Computed values

HSE06 hybrid DFT predicts that Fr2HCl (space group R-3m) has a lattice constant a of 4.858 Å, a lattice constant c of 24.00 Å, a density of 4.900 g/cm³, a mean distance to the nearest neighbour of 3.396 Å and a shortest distance between two atoms of 3.345 Å.
MS-PBEl predicts that TaNb5Ge4 (space group P4/m) has a calculated band gap of 0.00 eV.
DFT (PBEsol) gives a neutral indium antisite on the arsenic site (In(As)) (site 5 of 5) in GaIn7As7Sb (space group Cm) (32-atom cell, from the pure elements) (remark: doubtful) a defect formation energy of 1.86 eV.
rVV10 predicts that substitutional manganese (Mn(Se)) in t-Se (11.1% Mn) has a net spin moment of the cell of 3 μB and a largest spin moment on one atom of 2.812 μB.
r2SCAN meta-GGA predicts that a strontium-for-barium substitution (Sr(Ba)) in BiAg2BaAs (space group P4/nmm) (1 in 8) has a lattice constant a of 4.726 Å, a lattice constant c of 11.73 Å, a mean distance from the doped site to its 17 nearest neighbours of 3.673 Å and a change in volume per atom of -0.440 %.
DFT (PBEsol) predicts that a silicon-for-tin substitution (Si(Sn)) (site 5 of 5) in Sn5Ge8C (space group Cm) (1 in 15) has a density of states within about 0.4 eV of the Fermi level of 0.112 states/eV per atom.
vdW-DF3-opt2 gives Cd substituting for Ag in CaAgZnSi2 (space group I-4m2) (1 in 5) a density of states within about 0.4 eV of the Fermi level of 0.193 states/eV per atom.
HSE06 hybrid DFT gives a gadolinium-for-niobium substitution (Gd(Nb)) in ilmenite-type NbLiO3 (space group R-3) (1 in 8) a calculated widest gap near the Fermi level of 5.195 eV, a calculated gap between filled and empty levels of 5.195 eV, a net spin moment of the cell of 7 μB and a largest spin moment on one atom of 6.814 μB. In experiments on undoped NbLiO3 (R3c), the optical gap is 3.8 eV (single crystal, approximate, absorption edge at 330 nm).
r2SCAN meta-GGA gives the (110) surface of CoPt5Ni4 (space group P4/mmm) (7.6 Å film) a net moment of 0.78 μB/atom.
r2SCAN+SOC gives a neutral Zr vacancy (next to 3 Pd, 12 Zn and 1 Zr) in Zr3PdZn8 (space group Cm) (36-atom cell, from the pure elements) (remark: doubtful: it includes the strain energy of another functional's geometry) a defect formation energy of 2.46 eV.
OFR2 gives a lanthanum-for-barium substitution (La(Ba)) in IrNbBa2O6 (space group Fm-3m) (1 in 6) (remark: doubtful: it includes the strain energy of another functional's geometry) a substitution energy of 0.28 eV.
optB88-vdW predicts that a tellurium-for-chlorine substitution (Te(Cl)) (6-fold site) in LiCsCl2 (space group P4/nmm) (1 in 16) has a net spin moment of the cell of 1.001 μB and a largest spin moment on one atom of 0.428 μB.
optB86b-vdW predicts that Sc7BiTe2Se2 (space group P1) (close pair) has a density of states within about 0.4 eV of the Fermi level of 0.907 states/eV per atom.
rigid-ion Morse (force field) predicts that CoBaO2 (space group P3121) has a volume of 17.3 Å³/atom. Experiment gives it a volume of 16.62 Å³/atom (diffraction).
PET-OMat-S (machine-learned potential) predicts that a neutral rubidium antisite on the silver site (Rb(Ag)) in Ag2RbCs3P2 (space group Pm) (32-atom cell, from the pure elements) has a defect formation energy of 1.57 eV.
DFT (PBEsol) gives a neutral palladium antisite on the silver site (Pd(Ag)) in Ag2PdPt5 (space group C2/m) (32-atom cell, from the pure elements) a defect formation energy of -0.15 eV.